Simulation summary

1. SC16 gallium(III) arsenide in Pa-3, (001) in-plane biaxial strain of +1.6%: DFT (PBEsol) volume 21 Å³ per atom [lab value: unstrained GaAs (F-43m): volume 22.59 Å³/atom (diffraction)]
2. ordered BaIn0.5Al0.5 in R3m: PET-OMat-S (machine-learned potential) volume 46 Å³ per atom
3. C2N2Nb3Ru in P3m1: DFT (r2SCAN) volume 11 Å³ per atom
4. HfIn2Zn12Zr in I4/mmm: DFT (r2SCAN) volume 17 Å³ per atom
5. germanium diselenide in P41212: MACE-MPA-0 (machine-learned potential) volume 28 Å³ per atom
6. Ni2Rh4TaW in Amm2: DFT (r2SCAN) volume 14 Å³ per atom
7. Mo6Co7 in R-3m: DFT (r2SCAN) (remark: doubtful) volume 13 Å³ per atom [lab value: volume 12.90 Å³/atom (diffraction)]
8. Hf2MgN in R-3m, initial symmetry C2/m: DFT (PBEsol) volume 17 Å³ per atom
9. ordered InTe0.5S0.5 in Ima2, (001) in-plane biaxial strain of +1.2%: PET-OMat-S (machine-learned potential) volume 31 Å³ per atom
10. AgAuO4Sr2 in C2/m: MS-PBEl volume 16 Å³ per atom
11. NaCa3Ta4N8 in R-3m, -0.75% uniaxial strain along [11-20]: DFT (PBEsol) volume 12 Å³ per atom
12. Al4AsInP4 in R3m: PET-OMat-S (machine-learned potential) volume 22 Å³ per atom
13. AuGaS2 in I-42d: PET-MAD-S 1.6+D3(BJ) (machine-learned potential) volume 21 Å³ per atom
14. P4Sn3 in P-43m, (111) in-plane biaxial strain of +1.6%: vdW-DF3-opt2 volume 26 Å³ per atom
15. Bi2KTlZn2 in P-3m1: SCAN volume 31 Å³ per atom
16. Al6NiRh3 in Amm2, pressure: 8 GPa: DFT (r2SCAN) volume 13 Å³ per atom